Simulation summary

When ordered InP0.375Sb0.625 (space group C222, No. 21) is calculated with r²SCAN, the density of states N(E) averaged over approximately EF ± 0.4 eV is 0.402 states/eV per atom.
We ran SOGGA11 on HfO6TaY (space group P-31c, No. 163) and found that its bulk modulus B is 137 GPa.
We ran DFT-LDA on In3Pd4Sn3 (space group P3m1, No. 156) (remark: doubtful: it includes the strain energy of another functional's geometry) and found that its ΔEf is -0.45 eV atom⁻¹.
We ran EAM (force field) on FePt3Ni8 (space group P2/m) and found that its V/N is 11.5 Å^3/atom.
We ran GGA-PBEsol on chalcopyrite AgGaTe2 (+1% uniaxial strain along [110]) and found that its V/N is 29.9 Å^3/atom. When unstrained AgGaTe2 (I-42d) is measured, the volume is 29.51 Å³/atom (diffraction).
When SiTa8 (space group I4/mmm, No. 139) is calculated with DFT-LDA, the V/N is 16.9 Å^3/atom.
When ordered TiMo0.5W0.5Ag3Al3 (space group Fmmm, No. 69) is calculated with WC, the density of states N(E) averaged over approximately EF ± 0.4 eV is 0.702 states/eV per atom.
When NOZr4 (space group I41md, No. 109) is calculated with r²SCAN, the V/N is 16.1 Å^3/atom.